crystal, symmetry, case, theory, remark, result, lab value
monoclinic BiSbSe2Te, P2/m, "2D slab, 2-layer", PBE+D3(BJ), -, hole conductivity effective mass (directional harmonic mean) 0.321 m_0, -
PtPd3Ni2Si3, Amm2, "(010) surface, 21.1 Å film", DFT-PBEsol, -, average nearest-neighbor distance 2.346 Å; slab thickness between the outermost nuclei 19.94 Å; minimum atomic pair distance r_min 2.271 Å, -
rhombohedral Al2As3Ga2Sb, R3m, "(11-20) face, film thickness 10.2 Å", PBE+D3(BJ), -, electron affinity (EA) 4.37 eV, -
rhombohedral CoPd, R-3m, "(11-20) face, film thickness 8.0 Å", DFT-PBEsol, -, "near-Fermi-level density of states (DOS, window half-width ≈ 0.2 eV) 1.260 states/eV per atom; DOS spin polarization near E_F -77.19 %; highest spin moment of any atom 2.105 μ_B", -
LiCuBi2O6, R32, -, DFT-PBE, -, mass per unit volume 7.424 g/cm^3; average nearest-neighbor distance 1.956 Å; a 5.508 Å; c 14.93 Å; Li–neighbour distance averaged over the 3 closest atoms 1.919 Å; Cu–neighbour distance averaged over the 3 closest atoms 1.896 Å, -
tetradymite-type Sb2SeTe2, -, "2D slab, 3-layer", r²SCAN+D4, -, calculated minimum direct band gap 0.351 eV, "bulk Sb2SeTe2 (R-3m): band gap 0.34 eV (296 K, optical transmission)"
WRuO4, -, "(010) film, about 14 Å thick ({110} on the underlying tetragonal axes), with Se for the outermost O", r²SCAN+SOC, -, "near-Fermi-level density of states (DOS, window half-width ≈ 0.2 eV) 0.400 states/eV per atom", -
monoclinic AlAuC2N4, C2/m, "(010) face, film thickness 6.3 Å", PET-OMat-S (machine-learned potential), -, surface energy σ -0.04 J/m2, -
tetragonal CNZr2, P4/mmm, -, DFT (r2SCAN), -, "near-Fermi-level density of states (DOS, window half-width ≈ 0.4 eV) 0.235 states/eV per atom; G_Hill 185.4 GPa; aggregate Young's modulus Y (VRH) 445.5 GPa; ZrN–ZrC mixing energy (Fm-3m endmembers as reference) -55.22 meV atom⁻¹", -
rock-salt PbSe, Fm-3m, "(110) surface, 11.0 Å film", WC, -, VBM depth below vacuum 4.37 eV, -
cubic CaLi3, Pm-3m, -, DFT-PBE, -, "near-Fermi-level density of states (DOS, window half-width ≈ 0.4 eV) 0.733 states/eV per atom; Drude plasma energy ħω_p averaged over directions 5.654 eV; directionally averaged resistivity–mean free path product 10.26 10⁻¹⁶ Ω m²", -
lautite (AsCuS), Pnma, "nickel atom occupying a copper lattice site (Ni(Cu)), 1-in-8 replacement", DFT-PBEsol, -, "near-Fermi-level density of states (DOS, window half-width ≈ 0.4 eV) 0.178 states/eV per atom", -
orthorhombic AsPTa2, Imm2, "neutral tantalum monovacancy (V(Ta)) (next to 4 As and 2 P), 36-atom supercell, referenced to the pure elements", SCAN, doubtful: it includes the strain energy of another functional's geometry, energy of formation 3.60 eV, -
monoclinic Ag2CO3, P21/m, "(001) face, film thickness 14.8 Å", HSE06@PBE, -, calculated minimum direct band gap 2.233 eV, -
orthorhombic Ge5SiSn4, Imm2, -, DFT (r2SCAN), -, "near-Fermi-level density of states (DOS, window half-width ≈ 0.4 eV) 0.074 states/eV per atom", -
altaite (PbTe), -, "(001) face, film thickness 9.7 Å", hybrid DFT (HSE06), -, calculated minimum direct band gap 1.210 eV, "bulk PbTe (rocksalt, Fm-3m): smallest direct gap 0.32 eV (300 K)"